DFT results

Q: What does DFT-r2SCAN give for the barium lanthanum zirconium oxide Ba$_{2}$LaZrO$_{6}$ (space group C2/m, #12) (ε = -2.4% along [010], all other strain components zero) (remark: without LO-TO splitting)?
A: The highest optical phonon frequency at Γ is 697 cm-1.

Q: What does DFT-HSE06 give for HfNSTi (space group P6$_{3}$mc, #186) (remark: without LO-TO splitting)?
A: The highest optical phonon frequency at Γ is 564 cm-1.

Task: estimate the DFT-PBEsol result for the cobalt bismuth oxide CoBi$_{2}$O$_{6}$ (space group P-31m, #162) (uniaxial strain ∥ [0001]: +2.4%) (remark: doubtful: the cells may be in different spin or electronic states, so their differences needn't come from the stated change; without LO-TO splitting).
Answer: highest optical phonon frequency at Γ 475 cm-1

Task: estimate the PET-OMat-S (machine-learned potential) result for the niobium tungsten ruthenium carbide NbW$_{2}$RuC$_{4}$ (space group Cmm2, #35) (remark: without LO-TO splitting).
Answer: highest optical phonon frequency at Γ 655 cm-1

Q: What does DFT-r2SCAN give for Sr2AuO2Cl (space group R-3m) (remark: without LO-TO splitting)?
A: The highest optical phonon frequency at Γ is 598 cm-1.

Task: estimate the DFT-r2SCAN result for the lead titanium fluoride PbTiF$_{6}$ (space group Fm-3m, #225) (uniaxial strain ∥ [001]: -3%) (remark: without LO-TO splitting).
Answer: highest optical phonon frequency at Γ 656 cm-1

Task: estimate the DFT-PBEsol result for the magnesium cadmium mercury sulfide MgCd$_{2}$HgS$_{4}$ (space group I-42m, #121) ((001) plane strained biaxially by -1%) (remark: without LO-TO splitting).
Answer: highest optical phonon frequency at Γ 348 cm-1

Q: What does PET-OMat-S (machine-learned potential) give for the tantalum tungsten nitride Ta$_{3}$W$_{3}$N$_{4}$ (space group P4mm, #99) (remark: without LO-TO splitting)?
A: The highest optical phonon frequency at Γ is 622 cm-1.

Task: estimate the DFT-r2SCAN result for GeIn$_{2}$S (space group R-3m, #166) (lattice fixed to that of In$_{2}$SiS) (remark: without LO-TO splitting).
Answer: highest optical phonon frequency at Γ 190 cm-1

Task: estimate the MACE-MPA-0 (machine-learned potential) result for intermetallic FeCo$_{4}$Al$_{3}$ (space group P4/mmm, #123) (remark: without LO-TO splitting).
Answer: highest optical phonon frequency at Γ 367 cm-1

Task: estimate the DFT-r2SCAN result for PNO (space group I212121) (+0.8% uniaxial strain along [100]) (remark: without LO-TO splitting).
Answer: highest optical phonon frequency at Γ 1286 cm-1

Q: What does rVV10 give for 2H-SnS2 (space group P-3m1) (+1.6% biaxial strain in the (10-10) plane) (remark: without LO-TO splitting)?
A: The highest optical phonon frequency at Γ is 311 cm-1.
Measurements on unstrained SnS2 (P-3m1) find a highest zone-centre phonon of 339 cm⁻¹ (single crystal, room-temperature far-infrared reflectivity).